Formula, Symmetry, Method, Remark, Cell volume per atom [A^3/atom], lab value
InNbO3, R-3, rVV10, -, 17.4, -
scheelite-type strontium chromate(VI), -, DFT-PBEsol, -, 13.6, SrCrO4 (P21/c): volume 14.26 Å³/atom (diffraction)
TiNbNi, Ima2, DFT-PBEsol, -, 14.7, -
Ru6Al4SiGe, C2/m, DFT-PBEsol, -, 13.0, -
FePt4Ni4, I4/mmm, DFT-PBEsol, -, 12.7, -
Rb2ReBr6, Fm-3m, DFT-PBEsol, not the ground state, 31.6, -
ZrPdIn2, P4/mmm, DFT-PBEsol, -, 19.2, -
CsSr2BiO5, Immm, hybrid DFT (HSE06), -, 17.6, -
Mn3Fe9Co2Ni, Cm, MACE-MPA-0 (machine-learned potential), -, 11.0, -
RbSnCl3, P21/m, DFT (r2SCAN), -, 33.3, -
LaCeInGe2, Cmmm, MACE-MPA-0 (machine-learned potential), -, 25.6, -
Cs2PbZn2S4, C2/m, MACE-MPA-0 (machine-learned potential), -, 29.1, -